Simulation summary

crystal & space group & observed & functional & remark & highest optical phonon frequency at Γ [cm^-1] \\
\hline
wurtzite AlAs & P6_3mc & AlAs (zinc blende, F-43m): highest zone-centre phonon = 363 cm⁻¹ (Raman) & GFN1-xTB (tight binding) & without LO-TO splitting & 343 \\
KBa2PCl2 & P-6m2 & - & DFT-PBE & without LO-TO splitting & 248 \\